Relaxed structures from a DFT study of interstitial Ti in Sb2S3 (Pnma)

They can include metastable forms and reference structures, such as a clean host or a free molecule. Learned potentials proposed many of the starting structures, and made any amorphous part.

A periodic cell (S36Sb24Ti, charge +1, atomic moments summing to 0.8 μB), relaxed in r2SCAN+rVV10 with forces of up to 0.14 eV/Å left:
61
Lattice="0 0 -11.2231 0 -11.4668 0 -11.522 0 0" pbc="T T T"
Sb -11.517 -10.294 -11.062
S -4.333 -4.61 -11.13
Sb -4.043 -10.285 -10.949
Sb -1.96 -6.94 -10.48
Sb -9.61 -6.87 -10.363
Sb -5.75 -6.837 -10.37
S -9.553 -1.455 -10.263
S -1.934 -1.527 -10.328
S -5.768 -1.487 -10.226
S -5.853 -9.281 -9.379
S -9.601 -9.172 -9.45
S -1.941 -9.163 -9.396
Sb -11.503 -2.674 -9.219
Sb -3.917 -2.756 -9.1
Sb -7.693 -2.593 -8.899
S -0.001 -6.249 -8.682
S -3.908 -6.341 -8.64
S -7.736 -6.245 -8.581
S -11.473 -0.517 -7.7
S -3.805 -0.492 -7.653
S -7.641 -0.492 -7.519
Sb -0.011 -8.276 -7.163
Sb -3.878 -8.374 -7.148
Sb -7.705 -8.279 -7.053
S -1.867 -3.531 -6.862
S -9.518 -3.379 -6.723
S -5.683 -3.362 -6.721
Sb -1.863 -1.178 -6.322
S -1.947 -7.223 -5.902
S -5.739 -7.26 -5.828
S -9.654 -7.232 -5.813
Sb -5.726 -1.089 -5.77
Sb -9.504 -1.128 -5.713
Sb -7.594 -4.482 -4.983
Sb -11.459 -4.536 -4.916
Sb -3.699 -4.509 -4.844
S -7.716 -10.049 -4.462
S -3.751 -10.192 -4.43
S -0.234 -10.223 -4.428
S -7.612 -2.167 -4.053
S -11.352 -2.202 -3.992
S -3.776 -2.135 -4.001
Ti -1.75 -0.777 -3.555
Sb -1.964 -8.837 -3.283
Sb -5.778 -9.039 -3.168
S -9.541 -5.105 -3.22
S -5.676 -5.139 -3.194
S -1.828 -5.019 -3.166
Sb -9.599 -8.985 -3.108
S -9.689 -11.027 -1.692
S -5.769 -11.037 -1.657
S -1.973 -10.811 -1.627
Sb -9.533 -3.097 -1.648
Sb -2.053 -2.931 -1.586
Sb -5.733 -3.294 -1.417
S -7.764 -8.13 -1.139
S -3.908 -8.056 -0.854
S -0.03 -8.045 -0.909
S -0.012 -4.103 -0.518
S -7.76 -4.349 -0.371
Sb -7.735 -10.348 -0.001

A periodic cell (S36Sb24Ti, charge +1, atomic moments summing to 0.6 μB), relaxed in r2SCAN+rVV10 with forces of up to 0.15 eV/Å left:
61
Lattice="0 0 -11.2231 0 -11.4668 0 -11.522 0 0" pbc="T T T"
Sb -3.871 -10.445 -10.978
Sb -9.628 -6.93 -10.492
Sb -1.897 -6.953 -10.416
Sb -5.79 -6.947 -10.43
S -1.976 -1.574 -10.166
S -9.664 -1.463 -10.215
S -5.796 -1.513 -10.187
S -9.553 -9.26 -9.552
S -5.841 -9.249 -9.471
S -1.895 -9.199 -9.32
Sb -3.895 -2.687 -8.895
Sb -0.009 -2.601 -8.891
Sb -7.747 -2.542 -8.909
S -11.461 -6.323 -8.686
S -7.684 -6.323 -8.693
S -3.905 -6.336 -8.652
S -3.878 -0.624 -7.446
S -0.022 -0.568 -7.418
S -7.737 -0.529 -7.411
Sb -3.848 -8.479 -7.339
Sb -11.454 -8.404 -7.24
Sb -7.73 -8.367 -7.204
S -1.937 -3.476 -6.658
S -9.625 -3.459 -6.614
S -5.816 -3.449 -6.641
S -5.779 -7.224 -5.951
S -1.908 -7.235 -6.049
S -9.58 -7.217 -5.923
Sb -1.969 -1.187 -5.657
Sb -9.64 -1.198 -5.637
Sb -5.765 -1.16 -5.649
S -3.831 -10.2 -4.944
Sb -7.718 -4.536 -4.852
Sb -3.878 -4.505 -4.945
Sb -0.024 -4.576 -4.824
S -0.047 -10.067 -4.617
S -7.683 -9.979 -4.499
S -3.881 -2.26 -3.936
S -0.03 -2.301 -3.873
S -7.719 -2.286 -3.848
Sb -1.378 -8.08 -3.689
Sb -6.113 -8.241 -3.637
Sb -9.728 -8.851 -3.473
S -9.622 -5.221 -3.101
S -5.761 -5.168 -3.136
S -1.999 -5.15 -3.141
Ti -3.651 -9.739 -2.786
S -9.691 -10.921 -1.816
S -5.494 -10.914 -1.781
S -2.021 -11.003 -1.743
Sb -9.609 -3.198 -1.59
Sb -5.765 -3.181 -1.519
Sb -1.943 -3.181 -1.482
S -7.681 -8.012 -1.061
S -3.781 -8.161 -0.851
S -0.051 -8.03 -0.855
S -3.853 -4.371 -0.311
S -7.678 -4.319 -0.324
S -0.012 -4.35 -0.328
Sb -7.699 -10.285 -0.16
Sb -11.462 -10.354 -0.032

A periodic cell (S36Sb24Ti), relaxed in r2SCAN+rVV10:
61
Lattice="0 0 -11.2231 0 -11.4668 0 -11.522 0 0" pbc="T T T"
Sb -2.151 -6.939 -10.653
Sb -9.79 -6.97 -10.473
Sb -5.956 -6.938 -10.423
S -9.602 -1.414 -10.064
S -1.912 -1.421 -10.143
S -5.771 -1.473 -10.007
S -2.115 -9.231 -9.725
S -9.758 -9.236 -9.534
S -5.899 -9.236 -9.548
S -0.347 -6.369 -8.935
S -3.943 -6.34 -8.833
Sb -3.827 -2.552 -8.817
Sb -11.517 -2.477 -8.827
Sb -7.693 -2.546 -8.754
S -7.809 -6.296 -8.683
S -11.518 -0.458 -7.309
S -7.662 -0.499 -7.289
S -3.719 -0.544 -7.312
Sb -3.89 -8.375 -7.25
Sb -0.305 -8.351 -7.073
Sb -7.62 -8.266 -7.016
S -5.673 -3.37 -6.553
Sb -10.451 -5.964 -6.471
S -1.7 -3.477 -6.304
S -9.722 -3.2 -6.273
S -5.644 -7.185 -6.015
S -2.182 -7.138 -5.977
Sb -5.661 -1.112 -5.508
Sb -1.817 -1.083 -5.538
Sb -9.477 -0.865 -5.452
S -8.673 -7.038 -5.127
Sb -3.769 -4.488 -4.765
Sb -7.687 -4.317 -4.714
S -7.786 -10.068 -4.566
S -3.951 -10.008 -4.593
S -0.12 -9.835 -4.636
Ti -11.509 -4.011 -4.579
S -3.833 -2.228 -3.775
S -7.617 -2.016 -3.727
S -11.462 -1.932 -3.623
Sb -5.872 -8.943 -3.254
Sb -2.078 -8.853 -3.306
Sb -9.671 -8.926 -3.162
S -1.682 -5.045 -3.183
S -9.731 -4.935 -3.15
S -5.765 -5.151 -3.043
S -2.027 -10.929 -1.871
S -9.706 -11.031 -1.789
S -5.93 -11 -1.838
Sb -5.74 -3.153 -1.516
Sb -1.856 -3.098 -1.481
Sb -9.575 -3.057 -1.442
S -4.08 -8.119 -1.168
S -7.826 -8.078 -1.068
S -0.091 -8.067 -1.104
S -7.679 -4.251 -0.252
S -3.789 -4.242 -0.286
S -11.477 -4.213 -0.231
Sb -3.972 -10.355 -0.11
Sb -7.842 -10.329 -0.035
Sb -0.149 -10.315 -0.05

A periodic cell (S36Sb24Ti), relaxed in r2SCAN+rVV10 with forces of up to 0.18 eV/Å left:
61
Lattice="0 0 -11.2231 0 -11.4668 0 -11.522 0 0" pbc="T T T"
Sb -3.9 -10.276 -11.072
Sb -0.022 -10.31 -11.143
Sb -7.821 -10.223 -11.017
S -5.76 -1.995 -10.517
Sb -1.959 -7.001 -10.286
Sb -9.705 -6.866 -10.312
Sb -5.846 -6.937 -10.304
S -9.632 -1.554 -10.31
S -1.987 -1.603 -10.277
S -1.967 -9.278 -9.297
S -9.686 -9.153 -9.255
S -5.813 -9.198 -9.318
Sb -11.492 -2.791 -9.123
Sb -7.738 -2.753 -8.922
Sb -3.839 -2.777 -8.815
S -7.693 -6.259 -8.549
S -3.878 -6.344 -8.542
S -0.082 -6.264 -8.492
S -7.681 -0.582 -7.667
S -3.917 -0.573 -7.69
S -11.472 -0.618 -7.625
Sb -3.858 -8.383 -7.064
Sb -7.736 -8.33 -7.091
Sb -0.006 -8.345 -7.097
S -5.839 -3.463 -6.904
S -1.926 -3.454 -6.822
S -9.575 -3.509 -6.726
Sb -5.783 -1.187 -5.936
Sb -1.774 -1.146 -5.935
S -5.776 -7.257 -5.8
S -1.957 -7.301 -5.785
S -9.614 -7.243 -5.801
Sb -9.58 -1.219 -5.752
Sb -0.102 -4.546 -4.855
Sb -3.859 -4.844 -4.787
Sb -7.797 -4.498 -4.847
S -7.736 -10.067 -4.461
S -3.958 -10.071 -4.367
S -0.064 -10.076 -4.446
S -3.804 -2.398 -4.404
S -0.037 -2.182 -4.108
S -7.7 -2.196 -4.046
Sb -5.864 -8.803 -3.292
Sb -9.667 -8.948 -3.222
Sb -1.982 -8.927 -3.198
S -9.682 -5.154 -3.179
S -1.982 -5.142 -3.151
S -5.708 -5.078 -3.022
Sb -4.701 -1.715 -2.223
S -9.63 -10.937 -1.644
S -1.928 -10.912 -1.622
S -5.967 -10.647 -1.509
Sb -9.611 -3.187 -1.41
Sb -2.198 -2.979 -1.334
S -0.011 -8.024 -0.857
Ti -5.582 -3.898 -0.924
S -3.846 -8.017 -0.823
S -7.8 -7.939 -0.759
S -7.764 -4.519 -0.345
S -11.323 -4.434 -0.202
S -3.553 -4.642 -0.091

A periodic cell (S36Sb24Ti, atomic moments summing to 1.3 μB), relaxed in r2SCAN+rVV10:
61
Lattice="0 0 -11.2231 0 -11.4668 0 -11.522 0 0" pbc="T T T"
Sb -0.037 -10.341 -11.212
Sb -7.784 -10.295 -11.075
Sb -3.872 -10.277 -11.106
Sb -1.973 -6.967 -10.395
Sb -9.663 -6.932 -10.369
Sb -5.802 -6.916 -10.377
S -5.851 -2.031 -10.436
S -9.668 -1.563 -10.24
S -1.95 -1.593 -10.232
S -1.96 -9.263 -9.392
S -5.787 -9.231 -9.391
S -9.647 -9.223 -9.342
Sb -0.022 -2.713 -8.966
Sb -3.89 -2.793 -8.823
Sb -7.811 -2.742 -8.843
S -7.685 -6.284 -8.619
S -3.884 -6.316 -8.633
S -0.046 -6.284 -8.587
S -3.913 -0.575 -7.662
S -11.509 -0.578 -7.566
S -7.721 -0.559 -7.61
Sb -3.843 -8.351 -7.129
Sb -7.717 -8.331 -7.142
Sb -0.003 -8.308 -7.121
S -5.814 -3.45 -6.813
S -9.594 -3.466 -6.664
S -1.977 -3.432 -6.722
S -9.596 -7.226 -5.855
S -5.759 -7.247 -5.859
S -1.949 -7.24 -5.856
Sb -5.818 -1.146 -5.927
Sb -1.808 -1.114 -5.874
Sb -9.592 -1.198 -5.64
Sb -0.098 -4.542 -4.866
Sb -7.77 -4.512 -4.798
Sb -3.884 -4.699 -4.696
S -7.728 -10.055 -4.531
S -3.913 -10.077 -4.468
S -0.054 -10.043 -4.495
S -3.851 -2.261 -4.2
S -0.046 -2.19 -4.057
S -7.704 -2.195 -3.995
Sb -5.829 -8.84 -3.384
Sb -9.648 -8.963 -3.222
Sb -1.966 -8.918 -3.249
S -9.679 -5.151 -3.158
S -1.947 -5.084 -3.111
S -5.777 -5.12 -2.98
Sb -4.552 -1.795 -1.862
S -9.625 -10.982 -1.702
S -1.924 -10.913 -1.699
S -5.885 -10.774 -1.665
Sb -9.662 -3.21 -1.383
Sb -1.857 -2.988 -1.276
S -0.004 -8.056 -0.938
S -7.752 -8.034 -0.862
S -3.859 -8.017 -0.889
Ti -5.745 -4.004 -0.824
S -11.435 -4.476 -0.21
S -7.956 -4.541 -0.197
S -3.553 -4.546 -0.179

A periodic cell (S36Sb24Ti, charge -1, atomic moments summing to 0.7 μB), relaxed in r2SCAN+rVV10 with forces of up to 0.10 eV/Å left:
61
Lattice="0 0 -11.2231 0 -11.4668 0 -11.522 0 0" pbc="T T T"
Sb -11.473 -10.347 -11.177
Sb -7.686 -10.34 -11.189
Sb -3.818 -10.29 -11.138
S -9.653 -1.297 -10.613
Sb -9.591 -6.969 -10.432
Sb -5.738 -6.88 -10.323
Sb -1.889 -6.885 -10.315
S -1.883 -1.477 -10.199
S -5.794 -1.425 -10.224
S -9.583 -9.227 -9.443
S -5.749 -9.178 -9.387
S -1.917 -9.183 -9.369
Sb -7.118 -3.405 -9.332
Sb -0.535 -3.442 -9.28
Sb -3.862 -2.746 -9.301
S -11.466 -6.35 -8.618
S -7.688 -6.336 -8.625
S -3.826 -6.252 -8.588
Ti -9.562 -2.014 -8.487
S -3.845 -0.585 -7.424
S -11.256 -0.5 -7.339
S -7.88 -0.536 -7.317
Sb -3.791 -8.323 -7.111
Sb -11.468 -8.387 -6.997
Sb -7.638 -8.361 -7.021
S -1.881 -3.445 -6.556
S -5.79 -3.453 -6.51
S -9.582 -3.372 -6.395
S -9.556 -7.163 -5.857
S -5.723 -7.187 -5.852
S -1.865 -7.193 -5.86
Sb -5.727 -1.119 -5.751
Sb -1.878 -1.119 -5.808
Sb -9.58 -0.98 -5.467
Sb -7.633 -4.538 -4.787
Sb -3.828 -4.522 -4.848
Sb -0.014 -4.523 -4.771
S -3.847 -10 -4.482
S -11.518 -9.92 -4.457
S -7.701 -9.924 -4.45
S -3.831 -2.246 -3.854
S -7.593 -2.3 -3.727
S -0.063 -2.279 -3.746
Sb -5.741 -8.899 -3.181
Sb -1.953 -8.906 -3.173
Sb -9.602 -8.757 -3.17
S -9.594 -5.157 -3.034
S -5.682 -5.186 -3.048
S -1.96 -5.19 -3.045
S -9.596 -10.838 -1.767
S -1.914 -10.958 -1.713
S -5.733 -10.946 -1.714
Sb -5.711 -3.066 -1.698
Sb -1.916 -3.085 -1.661
Sb -9.588 -2.995 -1.645
S -7.648 -8.021 -0.94
S -3.818 -8.03 -0.913
S 0.001 -8.017 -0.926
S -11.502 -4.293 -0.393
S -7.658 -4.297 -0.434
S -3.804 -4.256 -0.309

A periodic cell (S36Sb24Ti, charge -1, atomic moments summing to 1.9 μB), relaxed in r2SCAN+rVV10 with forces of up to 0.15 eV/Å left:
61
Lattice="0 0 -11.2231 0 -11.4668 0 -11.522 0 0" pbc="T T T"
Sb -7.689 -10.374 -11.178
Sb -11.466 -10.34 -11.183
Sb -3.797 -10.303 -11.132
S -9.348 -1.38 -10.62
Sb -9.555 -6.954 -10.419
Sb -5.722 -6.937 -10.373
Sb -1.887 -6.88 -10.308
S -5.779 -1.492 -10.176
S -1.933 -1.446 -10.221
S -9.571 -9.215 -9.431
S -5.723 -9.2 -9.373
S -1.895 -9.189 -9.388
Sb -7.365 -3.238 -9.377
Sb -0.562 -3.424 -9.298
Sb -3.771 -2.748 -9.228
S -11.454 -6.334 -8.619
S -7.66 -6.316 -8.636
S -3.809 -6.267 -8.602
Ti -9.774 -1.997 -8.417
S -3.816 -0.569 -7.416
S -7.968 -0.514 -7.35
S -11.343 -0.459 -7.286
Sb -3.792 -8.318 -7.095
Sb -11.454 -8.362 -6.997
Sb -7.613 -8.343 -7.032
S -5.797 -3.453 -6.598
S -1.857 -3.413 -6.516
S -9.617 -3.369 -6.377
S -9.534 -7.166 -5.852
S -5.704 -7.179 -5.845
S -1.86 -7.181 -5.848
Sb -5.756 -1.147 -5.779
Sb -1.934 -1.083 -5.759
Sb -9.573 -0.96 -5.464
Sb -3.83 -4.52 -4.888
Sb -7.654 -4.525 -4.806
Sb -0.01 -4.533 -4.768
S -3.836 -10.01 -4.477
S -7.691 -9.932 -4.461
S -11.509 -9.91 -4.446
S -3.88 -2.235 -3.9
S -7.571 -2.291 -3.739
S -0.066 -2.307 -3.662
Sb -5.745 -8.922 -3.17
Sb -1.944 -8.89 -3.191
Sb -9.589 -8.762 -3.167
S -9.572 -5.184 -3.058
S -5.683 -5.193 -3.076
S -2.001 -5.193 -3.062
S -9.578 -10.859 -1.757
S -5.726 -10.971 -1.716
S -1.894 -10.941 -1.708
Sb -5.666 -3.104 -1.708
Sb -1.946 -3.092 -1.698
Sb -9.584 -2.998 -1.669
S -11.499 -8.039 -0.926
S -7.632 -8.03 -0.942
S -3.813 -8.04 -0.908
S -11.508 -4.266 -0.42
S -7.629 -4.333 -0.423
S -3.82 -4.284 -0.253

A periodic cell (S36Sb24Ti, charge -2), relaxed in r2SCAN+rVV10 with forces of up to 0.14 eV/Å left:
61
Lattice="0 0 -11.2231 0 -11.4668 0 -11.522 0 0" pbc="T T T"
Sb -6.944 -10.049 -11.206
Sb -5.965 -6.751 -10.916
Sb -1.915 -6.957 -10.56
Sb -9.67 -6.914 -10.454
Ti -4.449 -8.93 -10.326
S -5.847 -1.541 -10.115
S -1.965 -1.516 -10.096
S -9.687 -1.392 -10.114
S -9.603 -9.195 -9.594
S -2.06 -9.226 -9.63
S -3.983 -6.609 -9.04
S -7.69 -6.303 -8.861
Sb -7.814 -2.584 -8.851
S -0.014 -6.215 -8.794
Sb -3.888 -2.661 -8.828
Sb 0.001 -2.589 -8.839
S -5.581 -9.73 -8.444
S -3.81 -0.658 -7.328
S -7.773 -0.571 -7.342
S -0.04 -0.558 -7.335
Sb -7.688 -8.273 -7.24
Sb -3.842 -8.41 -7.077
Sb -0.015 -8.162 -7.052
S -5.815 -3.455 -6.584
S -1.924 -3.479 -6.533
S -9.636 -3.448 -6.526
S -5.766 -7.118 -6.024
S -9.599 -7.034 -5.954
S -1.744 -6.936 -5.808
Sb -9.653 -1.171 -5.561
Sb -5.8 -1.181 -5.629
Sb -1.898 -1.195 -5.54
Sb -0.079 -4.574 -4.789
S -0.101 -9.966 -4.699
S -7.749 -9.95 -4.673
S -3.885 -9.944 -4.687
Sb -3.872 -4.553 -4.737
Sb -7.748 -4.548 -4.74
S -7.71 -2.26 -3.822
S -3.894 -2.261 -3.84
S -0.044 -2.246 -3.838
Sb -5.816 -8.821 -3.362
Sb -9.651 -8.96 -3.288
Sb -1.967 -8.868 -3.326
S -9.625 -5.145 -3.005
S -5.793 -5.126 -3.019
S -1.957 -5.098 -3.008
S -5.828 -11.081 -2.148
S -1.886 -11.04 -2.024
S -9.64 -11.009 -1.914
Sb -9.662 -3.059 -1.545
Sb -5.761 -3.059 -1.461
Sb -1.944 -3.034 -1.44
S -7.717 -8.017 -1.331
S -3.951 -7.931 -1.243
S -0.032 -8.085 -1.117
Sb -3.884 -11.366 -0.532
S -3.829 -4.232 -0.282
S -0.004 -4.223 -0.269
S -7.77 -4.149 -0.294
Sb -11.292 -10.339 -0.127

A periodic cell (S36Sb24Ti, charge -3, atomic moments summing to 0.7 μB), relaxed in r2SCAN+rVV10 with forces of up to 0.11 eV/Å left:
61
Lattice="0 0 -11.2231 0 -11.4668 0 -11.522 0 0" pbc="T T T"
Sb -7.738 -10.282 -11.179
S -10.983 -4.546 -11.161
Sb -9.716 -7.083 -10.477
Sb -5.882 -6.848 -10.407
Sb -1.984 -6.649 -10.423
S -1.944 -2.067 -10.335
S -9.609 -1.574 -10.162
S -5.796 -1.462 -10.239
S -9.682 -9.403 -9.493
S -5.801 -9.207 -9.476
Sb -7.641 -2.726 -9.03
Sb -3.959 -2.788 -8.904
S -1.971 -9.516 -8.826
S -0.064 -6.388 -8.694
Sb -0.009 -2.856 -8.748
S -7.754 -6.267 -8.631
S -3.837 -6.226 -8.646
S -0.019 -0.628 -7.575
S -7.574 -0.61 -7.478
S -3.928 -0.644 -7.545
Sb -0.18 -8.568 -7.387
Sb -3.804 -8.416 -7.34
Sb -7.672 -8.225 -7.024
S -1.994 -3.466 -6.789
S -9.57 -3.467 -6.705
S -5.732 -3.551 -6.521
S -1.923 -7.311 -6.011
Sb -1.947 -1.161 -5.892
S -9.514 -7.174 -5.78
S -5.808 -7.125 -5.806
Sb -9.435 -1.154 -5.824
Sb -5.712 -1.238 -5.589
Sb -7.796 -4.591 -4.831
Sb -3.985 -4.536 -4.745
S -3.926 -9.973 -4.57
Sb -0.113 -4.78 -4.608
S -7.742 -10.089 -4.539
S -0.088 -10.04 -4.487
S -0.009 -2.31 -4.227
S -7.746 -2.217 -3.994
S -3.8 -2.243 -3.902
Sb -9.662 -8.799 -3.468
Sb -2.029 -8.68 -3.453
Sb -5.821 -8.83 -3.352
S -5.839 -5.165 -3.06
S -9.678 -5.085 -3.029
S -1.859 -5.231 -2.852
S -2.118 -10.668 -1.905
Sb -0.664 -1.884 -1.865
S -9.577 -10.9 -1.799
S -5.76 -10.918 -1.774
Sb -5.786 -3.158 -1.374
Sb -9.617 -2.993 -1.28
S -3.995 -7.872 -1.134
S -7.681 -8.025 -0.971
S -0.011 -8.047 -1.047
Ti -1.69 -4.077 -0.695
Sb -0.038 -10.419 -0.278
Sb -3.969 -10.125 -0.157
S -4.028 -4.414 -0.199
S -7.411 -4.448 -0.065

A periodic cell (S36Sb24Ti, charge -4), relaxed in r2SCAN+rVV10 with forces of up to 0.11 eV/Å left:
61
Lattice="0 0 -11.2231 0 -11.4668 0 -11.522 0 0" pbc="T T T"
Sb -7.849 -10.151 -11.034
Sb -9.459 -6.675 -10.567
Sb -1.888 -6.952 -10.473
Sb -5.741 -6.817 -10.446
S -9.583 -1.518 -10.18
S -2.031 -1.535 -10.096
S -5.75 -1.39 -10.078
S -9.64 -9.18 -9.582
S -2.014 -9.178 -9.348
S -5.925 -8.98 -9.195
Sb -7.753 -2.669 -8.868
S -0.008 -6.271 -8.75
Sb -3.881 -2.727 -8.766
S -3.809 -6.274 -8.702
Sb -11.503 -2.663 -8.734
S -7.942 -6.192 -8.633
Sb -3.758 -8.445 -7.509
S -11.498 -0.512 -7.507
S -7.677 -0.546 -7.472
S -3.845 -0.554 -7.414
Sb -7.857 -8.382 -7.212
Sb -0.015 -8.258 -7.178
S -9.587 -3.423 -6.762
S -1.903 -3.445 -6.783
S -5.761 -3.43 -6.584
S -1.94 -7.236 -6.073
S -5.91 -7.132 -6.118
S -9.705 -7.126 -5.847
Sb -1.831 -1.248 -5.673
Sb -9.499 -1.143 -5.681
Sb -5.663 -1.14 -5.629
Sb -7.597 -4.475 -4.872
S -7.922 -10.04 -4.745
Sb -0.041 -4.714 -4.736
S -3.95 -10.046 -4.642
S -0.105 -9.966 -4.565
Sb -3.755 -5.393 -4.566
S -0.01 -2.387 -4.034
S -7.719 -2.218 -3.929
S -3.768 -2.025 -3.928
Sb -5.281 -7.737 -3.745
Sb -9.628 -8.868 -3.542
Sb -2.035 -8.948 -3.198
S -9.655 -5.193 -3.089
S -5.819 -5.151 -3.058
S -1.876 -5.32 -2.988
Ti -3.431 -11.364 -2.728
S -1.186 -0.446 -1.983
S -5.737 -11.072 -1.934
S -9.492 -10.913 -1.716
Sb -9.68 -3.227 -1.364
Sb -5.214 -2.199 -1.21
S -0.29 -8.308 -1.116
Sb -2.167 -2.871 -1.08
S -7.623 -7.955 -0.907
S -4.05 -7.947 -0.866
Sb -11.502 -10.59 -0.223
Sb -4.024 -10.384 -0.207
S -7.943 -4.452 -0.183
S -0.053 -4.312 -0.207
S -3.955 -4.352 -0.004

A periodic cell (S36Sb24Ti), relaxed in r2SCAN+rVV10 with forces of up to 0.16 eV/Å left:
61
Lattice="0 0 -11.2231 0 -11.4668 0 -11.522 0 0" pbc="T T T"
Sb -11.491 -10.311 -11.185
Sb -7.693 -10.319 -11.196
Sb -3.825 -10.283 -11.15
S -9.642 -1.274 -10.565
Sb -9.588 -6.974 -10.448
Sb -5.746 -6.902 -10.343
Sb -1.895 -6.9 -10.332
S -1.885 -1.477 -10.198
S -5.787 -1.445 -10.245
S -9.591 -9.222 -9.451
S -5.751 -9.178 -9.384
S -1.915 -9.185 -9.376
Sb -7.144 -3.391 -9.285
Sb -0.511 -3.437 -9.253
Sb -3.855 -2.719 -9.235
S -11.465 -6.332 -8.633
S -7.7 -6.322 -8.643
S -3.827 -6.249 -8.608
Ti -9.576 -1.84 -8.445
S -7.856 -0.605 -7.369
S -3.85 -0.606 -7.412
S -11.298 -0.563 -7.338
Sb -3.797 -8.307 -7.124
Sb -11.475 -8.356 -7.005
Sb -7.646 -8.338 -7.024
S -5.765 -3.493 -6.482
S -1.884 -3.477 -6.541
S -9.565 -3.374 -6.43
S -5.729 -7.176 -5.858
S -1.87 -7.18 -5.858
S -9.559 -7.147 -5.847
Sb -5.679 -1.171 -5.692
Sb -1.927 -1.167 -5.746
Sb -9.582 -1.071 -5.384
Sb -3.826 -4.554 -4.842
Sb -7.62 -4.547 -4.797
Sb -0.013 -4.535 -4.8
S -3.852 -10.016 -4.507
S -11.518 -9.938 -4.483
S -7.705 -9.941 -4.485
S -3.821 -2.225 -3.9
S -0.029 -2.257 -3.795
S -7.607 -2.287 -3.749
Sb -5.747 -8.912 -3.203
Sb -1.952 -8.913 -3.195
Sb -9.603 -8.784 -3.195
S -9.592 -5.151 -3.023
S -5.69 -5.164 -3.043
S -1.927 -5.148 -3.045
S -9.595 -10.852 -1.77
S -1.921 -10.957 -1.72
S -5.74 -10.949 -1.721
Sb -9.58 -3.018 -1.698
Sb -5.704 -3.065 -1.639
Sb -1.912 -3.074 -1.588
S -7.649 -8.013 -0.952
S -0.006 -8.009 -0.952
S -3.826 -8.022 -0.927
S -11.49 -4.274 -0.37
S -7.65 -4.268 -0.406
S -3.786 -4.251 -0.299

A periodic cell (S36Sb24Ti, charge -3, atomic moments summing to 0.7 μB), relaxed in r2SCAN+rVV10 with forces of up to 0.12 eV/Å left:
61
Lattice="0 0 -11.2231 0 -11.4668 0 -11.522 0 0" pbc="T T T"
Sb -11.446 -10.339 -11.106
Sb -7.692 -10.346 -11.123
Sb -3.808 -10.281 -11.065
S -9.631 -1.337 -10.677
Sb -9.565 -6.93 -10.385
S -5.768 -1.548 -10.292
Sb -5.728 -6.851 -10.231
Sb -1.855 -6.818 -10.202
S -1.954 -1.613 -10.247
S -9.57 -9.237 -9.381
Sb -0.453 -3.557 -9.377
Sb -7.217 -3.525 -9.447
S -5.736 -9.184 -9.317
S -1.891 -9.171 -9.294
Sb -3.902 -2.727 -9.099
S -11.443 -6.395 -8.507
S -7.672 -6.382 -8.521
S -3.816 -6.272 -8.487
Ti -9.575 -2.024 -8.514
S -3.893 -0.516 -7.586
S -11.231 -0.497 -7.456
S -7.918 -0.522 -7.433
Sb -11.448 -8.491 -6.98
Sb -7.631 -8.456 -6.982
Sb -3.781 -8.381 -7.049
S -1.833 -3.369 -6.764
S -5.88 -3.399 -6.677
S -9.587 -3.371 -6.454
Sb -5.784 -1.083 -5.864
Sb -1.894 -1.088 -5.893
S -9.541 -7.256 -5.816
S -5.719 -7.255 -5.806
S -1.845 -7.273 -5.814
Sb -9.602 -1.01 -5.491
Sb -3.825 -4.488 -5.003
Sb -7.586 -4.425 -4.804
Sb -0.077 -4.447 -4.782
S -11.511 -9.958 -4.369
S -7.685 -9.951 -4.361
S -3.835 -10.026 -4.415
S -3.812 -2.098 -4.289
S -7.569 -2.172 -3.856
S -0.139 -2.156 -3.909
S -9.638 -5.134 -3.155
S -5.543 -5.029 -3.155
Sb -5.731 -8.886 -3.135
Sb -1.942 -8.894 -3.138
Sb -9.599 -8.739 -3.132
S -2.086 -5.038 -3.149
S -9.582 -10.81 -1.704
S -5.711 -10.928 -1.647
S -1.907 -10.934 -1.643
Sb -5.284 -2.925 -1.584
Sb -9.616 -3.09 -1.536
Sb -2.325 -2.918 -1.532
S -11.503 -8.013 -0.857
S -7.629 -8.024 -0.87
S -3.805 -8.022 -0.829
S -7.781 -4.429 -0.459
S -11.402 -4.441 -0.41
S -3.825 -4.435 -0.131

A periodic cell (S36Sb24Ti, charge +1, atomic moments summing to 0.6 μB), relaxed in r2SCAN+rVV10 with forces of up to 0.15 eV/Å left:
61
Lattice="0 0 -11.2231 0 -11.4668 0 -11.522 0 0" pbc="T T T"
Sb -11.479 -10.298 -11.192
Sb -7.675 -10.321 -11.207
Sb -3.795 -10.292 -11.172
Sb -9.559 -6.973 -10.468
S -9.439 -1.328 -10.505
Sb -5.726 -6.951 -10.398
Sb -1.883 -6.904 -10.354
S -5.79 -1.493 -10.162
S -1.903 -1.454 -10.202
S -9.568 -9.215 -9.463
S -5.728 -9.189 -9.379
S -1.893 -9.186 -9.401
Sb -7.377 -3.223 -9.28
Sb -0.551 -3.455 -9.248
Sb -3.771 -2.688 -9.145
S -11.445 -6.31 -8.663
S -7.67 -6.285 -8.671
S -3.805 -6.246 -8.639
Ti -9.765 -1.749 -8.355
S -7.915 -0.615 -7.358
S -3.815 -0.606 -7.404
S -11.395 -0.473 -7.308
Sb -7.634 -8.299 -7.07
Sb -3.79 -8.283 -7.145
Sb -11.461 -8.32 -7.008
S -5.767 -3.504 -6.564
S -1.868 -3.464 -6.486
S -9.639 -3.344 -6.436
S -5.718 -7.176 -5.86
S -1.86 -7.159 -5.859
S -9.542 -7.131 -5.845
Sb -5.712 -1.203 -5.714
Sb -1.971 -1.148 -5.678
Sb -9.556 -1.068 -5.314
Sb -7.618 -4.558 -4.812
Sb -3.826 -4.565 -4.848
Sb -0.029 -4.545 -4.786
S -7.694 -9.979 -4.521
S -3.827 -10.04 -4.529
S -11.512 -9.937 -4.5
S -3.868 -2.232 -3.911
S -7.615 -2.273 -3.797
S -0.012 -2.287 -3.71
Sb -5.737 -8.961 -3.227
Sb -1.945 -8.914 -3.217
Sb -9.579 -8.825 -3.222
S -5.731 -5.153 -3.054
S -9.56 -5.177 -3.024
S -1.959 -5.158 -3.043
S -9.576 -10.888 -1.769
S -5.722 -10.983 -1.73
S -1.898 -10.954 -1.723
Sb -9.571 -3.053 -1.729
Sb -5.694 -3.09 -1.579
Sb -1.944 -3.077 -1.599
S -11.502 -8.024 -0.968
S -7.628 -8.021 -0.971
S -3.815 -8.034 -0.945
S -7.621 -4.314 -0.358
S -11.505 -4.249 -0.381
S -3.804 -4.265 -0.284
